First-principles data

Q: What does OFR2 give for a substitutional Pd impurity at the Pt site (next to 3 Ge, 5 Pt and 2 Si) in Ge3 Pt6 Si1 [C2/m] (1 in 18) (remark: doubtful: it includes the strain energy of another functional's geometry)?
A: The substitution energy is -0.11 eV.

Q: What does r²SCAN+D4 give for cuprous oxide (100) [Cmcm] (5.5 Å film)?
A: The electron affinity is 4.30 eV.
Experiment gives Cu2O (Pn-3m) an electron affinity of 3.1 eV (approximate value).

Task: estimate the optB88-vdW result for Sr1 Tl3 (111) [Pm-3m] (8.4 Å film) (remark: doubtful: it includes the strain energy of another functional's geometry).
Answer: surface energy 0.54 J/m2

Task: estimate the r²SCAN result for scheelite-type calcium molybdate (001) (11.3 Å film).
Answer: electron affinity 4.01 eV

Q: What does HSE give for a (100)-oriented slab of Br1 H1 S1 Tl2 (about 12 Å thick (on the ordered crystal's own axes))?
A: The ionization potential is 5.27 eV.

Task: estimate the PET-OMat-S (machine-learned potential) result for a substitutional In impurity at the Bi site in Bi1 Sc4 Te3 [I4/mmm] (1 in 4).
Answer: substitution energy 0.42 eV

Task: estimate the r²SCAN result for a substitutional Pd impurity at the Au site (site 3 of 3) in Al1 Au4 Ga3 Sr2 [C222] (1 in 12).
Answer: substitution energy -0.16 eV

Q: What does r²SCAN give for a neutral As vacancy (site 1 of 5) in In4Ga3P2As5 [R3m] (42-atom cell) (remark: doubtful: the moment doesn't fit the electron count, so bands are partly filled on this k-mesh)?
A: The net spin moment of the cell is 0.872 μB and the largest spin moment on one atom is 0.095 μB.

Task: estimate the r²SCAN result for Pd5 Pt1 (010) [C2/m] (8.2 Å film).
Answer: work function 4.80 eV

Q: What does GGA-PBEsol give for a neutral vacant Al site (site 1 of 3) in Al5 Nb1 Ni1 Ru5 [I-4m2] (24-atom cell)?
A: The density of states within about 0.4 eV of the Fermi level is 0.661 states/eV per atom.

Task: estimate the r²SCAN result for neutral interstitial C in C4 Fe1 K2 O4 [Fddd] (44-atom cell, from the pure elements).
Answer: formation energy 2.63 eV

Q: What does r²SCAN+SOC give for Bi1 Ga2 Sn2 [P4/mbm]?
A: The calculated band gap is 0.00 eV.

Q: What does r²SCAN give for As2 In5 Sb3 (010) [Cm] (4.5 Å film)?
A: The mean distance to the nearest neighbour is 2.663 Å, the distance between the film's outermost nuclei is 3.132 Å and the shortest distance between two atoms is 2.592 Å.

Task: estimate the r²SCAN+rVV10+SOC result for a freestanding sheet of uranyl fluoride [R-3m] (2 layers).
Answer: hole mass (harmonic mean over directions) 3.660 m_e

Q: What does r²SCAN give for Ge1 Hf2 O16 Si1 Ti4 [Immm]?
A: The electron effective mass is 1.52 m_e.

Q: What does HSE give for a neutral vacant Pb site (next to 6 Te) in Cd1 Pb4 S1 Te4 [C2/m] (30-atom cell) (remark: doubtful: the moment doesn't fit the electron count, so bands are partly filled on this k-mesh)?
A: The calculated widest gap near the Fermi level is 1.007 eV, the calculated gap between filled and empty levels is 0.000 eV, the net spin moment of the cell is 1.5 μB and the largest spin moment on one atom is 0.153 μB.

Q: What does HSE06@PBE give for the (001) surface of SnO2 [Fd-3m] (11.2 Å film)?
A: The calculated band gap is 2.65 eV.
Measurements on bulk SnO2 (rutile, P42/mnm) find a band gap of 3.6 eV (single crystal).

Task: estimate the HSE result for the (001) surface of Ba2InTe4 [P21/m] (9.3 Å film).
Answer: calculated band gap 0.00 eV

Task: estimate the GGA-PBEsol result for K2 Se4 Tl1 V1 (001) [I-42m] (11.4 Å film).
Answer: surface energy 0.22 J/m2

Q: What does HISS give for lead hafnate (11-20) [R-3] (11.0 Å film)?
A: The calculated band gap is 4.94 eV.
In the lab, bulk PbHfO3 (perovskite, Pbam) shows a band gap of 3.4 eV (optical measurement).

Q: What does HSE06+D3(BJ) give for a substitutional S impurity at the Se site (site 2 of 4) in Pt3 Se8 Ta1 [P-3m1] (1 in 24) (remark: doubtful: it includes the strain energy of another functional's geometry)?
A: The substitution energy is -0.11 eV.

Task: estimate the MACE-MPA-0 (machine-learned potential) result for a neutral vacant W site in Mo5 N3 W1 [P3m1] (36-atom cell, from the pure elements).
Answer: formation energy 0.98 eV

Q: What does r²SCAN give for Pt6 Ti1 V1 [P4/mmm]?
A: The magnetic moment is 0.20 μB/atom.

Task: estimate the GGA-PBEsol result for Ag2PO4 [Fddd].
Answer: lattice constant a 5.275 Å, lattice constant b 11.78 Å, lattice constant c 11.81 Å, density 5.623 g/cm³, mean distance to the nearest neighbour 1.712 Å and shortest distance between two atoms 1.552 Å

Task: estimate the HSE result for Co2 Hf1 Ni2 Zn2 Zr1 [P-4m2].
Answer: calculated band gap 0.00 eV

Q: What does GGA-PBEsol give for As1 Cd1 Ga1 S1 (11-20) [R3m] (16.2 Å film)?
A: The surface energy is 0.53 J/m2.

Q: What does GGA-PBEsol give for Co1 Si1 V1 (001) [Pnma] (13.5 Å film)?
A: The work function is 4.39 eV.

Task: estimate the HSE result for La2 Si1 Zn1 (010) [P21/m] (6.2 Å film).
Answer: density of states within about 0.2 eV of the Fermi level 0.740 states/eV per atom

Q: What does BEEF-vdW give for a substitutional P impurity at the O site in anticotunnite lithium oxide (1 in 16)?
A: The net spin moment of the cell is 0.999 μB and the largest spin moment on one atom is 0.315 μB.

Q: What does HSE give for a substitutional Ga impurity at the Si site in Al3 Co3 Si1 [R-3m] (1 in 4) (remark: doubtful: it includes the strain energy of another functional's geometry)?
A: The substitution energy is 0.38 eV.

Task: estimate the rVV10 result for Se6 Ti2 Zr1 [C2/m] (remark: without LO-TO splitting).
Answer: highest zone-center phonon 268 cm-1

Q: What does r²SCAN give for a substitutional Pt impurity at the Pd site in Au1 Ga2 Pd1 Sr1 [Cmme] (1 in 6)?
A: The density of states within about 0.4 eV of the Fermi level is 0.463 states/eV per atom.